Computed values

Na2Zn2CSe (P4mm)
functional: DFT (PBEsol)
computed lowest direct band-gap energy E<sub>dir</sub>: 0.665 eV

cubic HfO2 (Fm-3m), at 9 GPa
functional: DFT (PBEsol)
computed lowest direct band-gap energy E<sub>dir</sub>: 3.919 eV
measured: HfO2 (phase not stated) at ambient pressure: smallest direct gap 5.9 eV

MgZnSc4Se8 (F-43m), -1% biaxial strain in the (001) plane
functional: DFT (PBEsol)
computed lowest direct band-gap energy E<sub>dir</sub>: 0.394 eV

AlIn3P4 (P-43m), +1% uniaxial strain along [110]
functional: HSE06@PBE
computed lowest direct band-gap energy E<sub>dir</sub>: 1.923 eV
measured: AlIn3P4 (alloy, P63mc): band gap 2.05 eV (nanostructure, 300 K, cathodoluminescence)

ordered Y<sub>2</sub>Hf<sub>0.5</sub>Zr<sub>0.5</sub>SiO<sub>7</sub> (Cm, monoclinic)
functional: HSEsol
computed lowest direct band-gap energy E<sub>dir</sub>: 6.329 eV

LaYAl2O6 (Imm2)
functional: HSE06@PBE
computed lowest direct band-gap energy E<sub>dir</sub>: 6.127 eV

ordered Ba<sub>0.5</sub>Ca<sub>0.5</sub>TiO<sub>3</sub> (P4mm, tetragonal)
functional: hybrid DFT (HSE06)
computed lowest direct band-gap energy E<sub>dir</sub>: 3.745 eV

ordered W<sub>0.5</sub>Mo<sub>0.5</sub>S<sub>2</sub> (P-6m2, hexagonal), +2% uniaxial strain along [11-20]
functional: optB88-vdW
computed lowest direct band-gap energy E<sub>dir</sub>: 1.379 eV
measured: unstrained W0.5Mo0.5S2 (alloy, P63/mmc): smallest direct gap 1.86 eV (300 K, A exciton transition energy, exciton binding not added)

cuprite cuprous oxide, +2.4% biaxial strain in the (110) plane
functional: DFT (PBE)
computed lowest direct band-gap energy E<sub>dir</sub>: 0.366 eV
measured: unstrained Cu2O (cubic, Pn-3m): band gap 2.17 eV (298 K)

rock-salt zinc oxide, +2% biaxial strain in the (111) plane
functional: PBE0@PBE
computed lowest direct band-gap energy E<sub>dir</sub>: 3.679 eV
measured: unstrained ZnO (P63mc): band gap 3.4 eV (298 K)

Cd<sub>2</sub>MgSe<sub>3</sub> (Imm2, orthorhombic)
functional: PBE0@PBE
computed lowest direct band-gap energy E<sub>dir</sub>: 2.735 eV

ordered Cs<sub>0.25</sub>Rb<sub>0.75</sub>H (Pm-3m, cubic)
functional: HSE06@PBE
computed lowest direct band-gap energy E<sub>dir</sub>: 3.374 eV

ordered W<sub>0.5</sub>Mo<sub>0.5</sub>Se<sub>1.75</sub>Te<sub>0.25</sub> (P3m1, trigonal), -4.5% biaxial strain in the (0001) plane
functional: PBE+D3(BJ)
computed lowest direct band-gap energy E<sub>dir</sub>: 0.926 eV

aluminum tantalate (AlTaO<sub>4</sub>) (Cmc2<sub>1</sub>, orthorhombic), +1.5% biaxial strain in the (001) plane, other dimensions held
functional: DFT (PBEsol)
computed lowest direct band-gap energy E<sub>dir</sub>: 3.175 eV

AlGa<sub>2</sub>ScO<sub>6</sub> (P-6m2, hexagonal)
functional: DFT (PBE)
computed lowest direct band-gap energy E<sub>dir</sub>: 2.434 eV

Al4PSb3 (Pmm2), +2% biaxial strain in the (001) plane
functional: HSE06@PBE
computed lowest direct band-gap energy E<sub>dir</sub>: 1.234 eV

Sn<sub>2</sub>TiS<sub>3</sub>Se<sub>3</sub> (P3m1, trigonal)
functional: HSEsol
remark: doubtful: the step to a band edge, which was taken from another method's bands, may not hold here
computed lowest direct band-gap energy E<sub>dir</sub>: 1.021 eV

ordered SnSe<sub>0.5</sub>Te<sub>0.5</sub>, freestanding sheet
functional: rev-vdW-DF2
computed lowest direct band-gap energy E<sub>dir</sub>: 0.473 eV

w-boron nitride (P6<sub>3</sub>mc, hexagonal)
functional: LAK
computed lowest direct band-gap energy E<sub>dir</sub>: 9.218 eV
measured: BN (hexagonal (layered), P63/mmc): smallest direct gap 6.42 eV (film, 300 K, photocurrent excitation spectroscopy)

ordered In<sub>0.6</sub>Al<sub>0.4</sub>Sb (I-4m2, tetragonal), on the lattice of Ga3Al2Sb5
functional: DFT (PBEsol)
computed lowest direct band-gap energy E<sub>dir</sub>: 0.730 eV

NiPtHf<sub>2</sub>Ge<sub>2</sub> (P-4m2, tetragonal)
functional: r2SCAN+rVV10
computed lowest direct band-gap energy E<sub>dir</sub>: 0.741 eV

ordered Zr<sub>0.5</sub>Hf<sub>0.5</sub>O<sub>2</sub> (P-4m2, tetragonal)
functional: GW (G0W0 from PBEsol)
computed lowest direct band-gap energy E<sub>dir</sub>: 6.112 eV

GeSiN<sub>2</sub>O (Cm, monoclinic), -2.25% biaxial strain in the (100) plane, other dimensions held
functional: DFT (r2SCAN)
computed lowest direct band-gap energy E<sub>dir</sub>: 4.987 eV

6H-cadmium iodide (P3m1, trigonal)
functional: hybrid DFT (HSE06)
computed lowest direct band-gap energy E<sub>dir</sub>: 3.301 eV
measured: CdI2 (P63mc): smallest direct gap 3.8 eV (at an unstated temperature, by optical reflectivity, on a single crystal)